Calculated properties

Formula; Symmetry; Theory; Result; lab value
CsAc2(IO6)(O2); P2/m; DFT-r2SCAN; "average partial charge on cesium by Bader partitioning 0.87 e; average partial charge on actinium by Bader partitioning 2.34 e; average partial charge on iodine by Bader partitioning 3.58 e; average partial charge on oxygen by Bader partitioning -1.14 e"; -
C16H14BaO8; C2/c; r²SCAN+rVV10; ΔH_f -0.58 eV/atom; -
LaK₃P₂S₈; P2₁/c; r²SCAN+rVV10; cell volume per atom 26.0 Å³/atom; volume 26.36 Å³/atom (168 K, diffraction)
RbMg4Sb3; P4/mmm; r²SCAN+rVV10; theoretical min. direct gap (incl. SOC) 1.23 eV; -
AcBa₂KF₈; I4̄m2; DFT-r2SCAN; "distance between the nearest actinium and fluorine atoms 2.53 angstrom; distance between the nearest barium and fluorine atoms 2.67 angstrom; distance between the nearest potassium and fluorine atoms 2.74 angstrom"; -
In₂Ir₄BaGe₄; I4̄2m; DFT-r2SCAN; electron effective mass m* 0.84 m₀; -
BaSF; C2/m; DFT-r2SCAN; electron effective mass m* 2.20 m₀; -
Ru₂HoSiC; Cmcm; DFT-r2SCAN; "unscreened free-electron (Drude) plasma energy 3.48 eV; lowest of the three principal unscreened plasma energies 2.94 eV; lowest plasmon energy ħω_pl 19.09 eV; total solar absorptance of an opaque surface 47 %; T_lum (film thickness 10 nm) 25 %; spectral width of the indefinite-permittivity range 0.00 eV"; -
WNa₄O₅; P1̄; DFT-r2SCAN; "distance to the convex hull 0.0 meV per atom; cohesive energy E_c 4.82 eV/atom; D_calc 4.99 g cm⁻³; E_form (SOC) -2.166 eV/atom"; -
In₂BiTe₄; I4/m; r²SCAN+rVV10; electron effective mass m* 0.61 m₀; -
Fr2TeSe8; P-1; r²SCAN+rVV10; "mean Fr Bader volume 42.0 Å^3; mean Te Bader volume 33.9 Å^3; mean Se Bader volume 33.3 Å^3"; -
Cu₂Y₅Sb; I4/mcm; DFT-r2SCAN; "mean Y Bader volume 19.5 Å^3; mean Cu Bader volume 29.7 Å^3; mean Sb Bader volume 42.7 Å^3"; -
InCl; Cmcm; r²SCAN+rVV10; distance between the nearest indium and chlorine atoms 2.81 angstrom; -
LiIr(SO4)2; C2/m; r²SCAN shifted to the HSE06 gap; "refractive index for 589 nm light polarised at an angle of 42° to the a-axis 1.81; n (E ∥ b, λ = 589 nm) 1.84; refractive index at 589 nm at 44° to the c axis 1.84"; -
Rh₆CaGe₃Si; P6̄m2; DFT-r2SCAN; "absorption cross section per particle volume (C_abs/V) for a small sphere immersed in water, 400 to 700 nm 15 μm²/μm³; absorption cross section per particle volume (C_abs/V) for a small sphere immersed in water, 700 to 1350 nm 4.6 μm²/μm³"; -
K₂Fe₂O(C₂O₄)₂Cl₂·4H₂O; Fdd2; r²SCAN+U+rVV10 shifted to the HSE06 gap; "photon energy hν at the 1 per micron onset of direct absorption 4.03 eV; theoretical absorption onset relative to the band gap 0.22 eV; photon energy hν at the 10 per micron onset of direct absorption 4.09 eV; direct absorption coefficient at 589 nm 0.00 per μm; ideal PCE at 0.5 μm absorber thickness (direct transitions only) 0.1 %"; -